Mg4RbSb3 (P4/mmm) (under an applied pressure of 2 GPa) was studied in BLYP (remark: without LO-TO splitting), where its highest-frequency Γ mode without LO–TO splitting equals 275 cm^-1.
Within PBEsol, chalcopyrite InCuSe2 (I-42d) is found to have a c44 of 31.97 GPa, a maximum zone-centre phonon frequency ω_max of the modelled cell of 210.6 cm^-1, a VRH Poisson's ratio of 0.341, a longitudinal sound speed in the polycrystalline material of 4.009 km s⁻¹, a S-wave velocity of the polycrystalline material of 1.971 km s⁻¹ and a Debye temperature (elastic) of 228.1 K. When it is measured, the Poisson's ratio is 0.35 (polycrystal, 295 K, from pulse-echo speeds of sound), the longitudinal speed of sound is 3.77 km/s (diamond-like, literature experiment), the transverse speed of sound is 2.1 km/s (diamond-like, literature experiment) and the Debye temperature is 222 K (calorimetric, low-temperature heat capacity).
Within r2SCAN+D3(BJ)-ATM, SnZn2Se4 (I-4) is found to have an electron band mass of 0.15 m_0.
In2GaBP3Sb (Amm2) was studied in AM05, where its In3BP3Sb–Ga3BP3Sb mixing energy (Amm2 endmembers as reference) equals 28.41 meV atom⁻¹.
Within r2SCAN, double perovskite YBa2SbO6 is found to have an E_f of -3.0 eV per atom.
Sn5Ni4Ge3 (P-43m) (uniaxial strain ε = +0.8% along [001]) was studied in r2SCAN+SOC, where its theoretical energy gap equals 0.0 eV.
As4Se3 (R-3m) (under an applied pressure of 3 GPa) was studied in HSE06+D3(BJ), where its average volume per atom equals 20 Å³/atom.
Zr4V4SiGe3 (I4mm) was studied in r2SCAN+SOC, where its E_f equals -0.8 eV per atom.
La2O2Se (I4/mmm) (biaxially strained by -1% in the (001) plane) was studied in MS1, where its average volume per atom equals 20 Å³/atom. In experiments on unstrained La2O2Se (P-3m1), the volume is 20.44 Å³/atom (diffraction).
Cu6Al2B (Fm-3m) was studied in PBEsol, where its lowest zone-center optical phonon frequency (negative if imaginary) equals 103.9 cm^-1.
Within PBEsol, InAl3P3As (Pmm2) (-0.75% biaxial strain in the (001) plane) is found to have a lowest zone-center optical phonon frequency (negative if imaginary) of 69.04 cm^-1, an average ε∞ of 9.170 and a directionally averaged long-wavelength refractive index of 3.028.
Within PBEsol, GaInTeS5 (P1) (remark: doubtful: it relaxed to a cell whose proportions differ from the given one's by over 8%) is found to have an εs of 15.
AlIn4As4Sb (R3m) was studied in r2SCAN+D4 (remark: doubtful: it includes the strain energy of another functional's geometry), where its E_f equals -0.3 eV per atom.
TaKAs2 (I-42d) (biaxially strained by +1.6% in the (001) plane) was studied in HSE06, where its theoretical energy gap equals 1.0 eV.
RhVTaTi (F-43m) was studied in PET-OMAD-S (machine-learned potential), where its average volume per atom equals 15 Å³/atom.
BaNaAs (F-43m) was studied in MGGAC, where its electron band mass equals 0.26 m_0.
Within PBEsol, CdAg2GeTe4 (I-4) is found to have an average volume per atom of 31 Å³/atom.
Mg2Sc2Cd3Zn (P-4m2) was studied in r2SCAN+SOC, where its E_f equals -0.3 eV per atom.
SnZn2CuSr (Imm2) (constrained to the SrAuZn2Sn lattice) was studied in PBEsol, where its room-temperature resistivity equals 22 uOhm cm.
In2ScBa (P4/mmm) was studied in HSE06 (remark: without LO-TO splitting), where its highest-frequency Γ mode without LO–TO splitting equals 162 cm^-1.
Ni2LaPN (Cmcm) was studied in r2SCAN, where its average volume per atom equals 14 Å³/atom.
NiVSi (C2/m) was studied in HSE06, where its E_f equals -0.5 eV per atom.
Within r2SCAN, RuLaSr2O6 (P-1) (remark: not the ground state) is found to have an E_f of -2.6 eV per atom.
Within HSE06, PdTeSe (P21/c) (uniaxial strain ε = +1.6% along [010]) is found to have a theoretical energy gap of 0.0 eV.